Calculated properties

Task: estimate the r2SCAN result for AlSc2In3N6 (space group P3m1).
Answer: computed direct gap E$_g$,dir 2.150 eV

Task: estimate the HSE06 result for orthorhombic ordered PbSe$_{0.25}$Te$_{0.75}$ (space group Cmmm).
Answer: computed direct gap E$_g$,dir 0.856 eV

Q: What does PBE0-1/3+SOC give for tetragonal ordered MgSe$_{0.5}$Te$_{0.5}$ (space group I$\bar{4}$2d) ((001) plane strained biaxially by +1.2%)?
A: The computed direct gap E$_g$,dir is 4.141 eV.

Q: What does GW (G0W0 from r2SCAN) give for triclinic PdSe$_2$Br$_6$ (space group P$\bar{1}$) (under 4 GPa)?
A: The computed direct gap E$_g$,dir is 1.810 eV.

Task: estimate the HSE06+D3 result for Sn3H12GaN (space group R3m).
Answer: computed direct gap E$_g$,dir 4.905 eV

Q: What does LDA give for monoclinic ScIn$_2$AlN$_4$ (space group P2/m)?
A: The computed direct gap E$_g$,dir is 1.484 eV.

Q: What does HSE06 give for monoclinic AlB$_3$P$_4$ (space group Cm) ((010) plane strained biaxially by -0.8%)?
A: The computed direct gap E$_g$,dir is 1.607 eV.

Q: What does HSE06 give for hexagonal RbYTe$_2$ (space group P6$_3$/mmc)?
A: The computed direct gap E$_g$,dir is 2.922 eV.

Q: What does HISS give for Hg2Zn3STe4 (space group R3m)?
A: The computed direct gap E$_g$,dir is 0.822 eV and the orientationally averaged effective hole mass (harmonic average) is 0.201 m₀.

Q: What does HSE12 give for trigonal Hf$_2$ZrS$_4$Se$_2$ (space group P3m1)?
A: The computed direct gap E$_g$,dir is 2.340 eV.

Task: estimate the vdW-DF3-opt1 result for gurimite (barium orthovanadate).
Answer: computed direct gap E$_g$,dir 3.910 eV
Experiment gives Ba3V2O8 (R-3m) a band gap of 3.57 eV (powder, UV-vis diffuse reflectance).

Q: What does rSCAN give for CuAgZnGeS4 (space group I-4) (on the lattice of CuAgZnSnS4)?
A: The computed direct gap E$_g$,dir is 0.473 eV.